Calculated properties

LaFe2 in Fd-3m, spins ferromagnetic by GGA-PBEsol → lattice parameter a 7.313 Å, ρ 8.513 g/cm³, mean NN distance 2.734 Å
Mg₂Co₃Ni₃C₂ in P-4m2 by GGA-PBEsol → lattice parameter a 3.742 Å, c lattice constant 7.514 Å, ρ 6.715 g/cm³, mean NN distance 2.025 Å
Sb4S2TeSeI4 in Pm, +3.6% shear strain between [010] and [100] by PBE+D3(BJ) → hole effective mass (harmonic mean over directions) 1.700 m_e, strain energy 0.789 meV atom⁻¹, shearing stress 0.233 GPa
Ta₄RhAl₁₁ in C222 by GGA-PBE → mean atomic volume 15.8 Å³ per atom
In3AlN2Sb2 in Cmm2, at 3 GPa by WC → electronic density of states near the Fermi level (within about 0.2 eV) 0.261 states/eV per atom
W₂Mo₂S₃Te₅ in Pm, uniaxial strain ε = -0.75% along [100] by LDA (remark: doubtful) → conduction-band effective mass 0.68 m_e
Zn₄S₃Te in Cm, pressurized to 2 GPa by HSE06@PBE → computed smallest direct gap 1.785 eV
AgCuAl₂ in P3m1 by MACE-MPA-0 (machine-learned potential) → mean atomic volume 15.5 Å³ per atom
L11 PtPd by PET-OMat-S (machine-learned potential) → heat of formation -0.05 eV atom⁻¹
Fe₉PtPd₂ in P4/mmm, biaxial ε_∥ = +0.5%, (001) plane by MACE-MPA-0 (machine-learned potential) → mean atomic volume 13.0 Å³ per atom
GaAl₅P₆ in Cm, under biaxial strain of +3% in the (100) plane, other dimensions fixed by GGA-PBEsol → conduction-band effective mass 0.35 m_e
orthorhombic zinc germanium nitride, biaxial ε_∥ = -2%, (001) plane by PBE+D3 → mean atomic volume 11.3 Å³ per atom [lab value: unstrained ZnGeN2 (Pna21): volume 11.40 Å³/atom (diffraction)]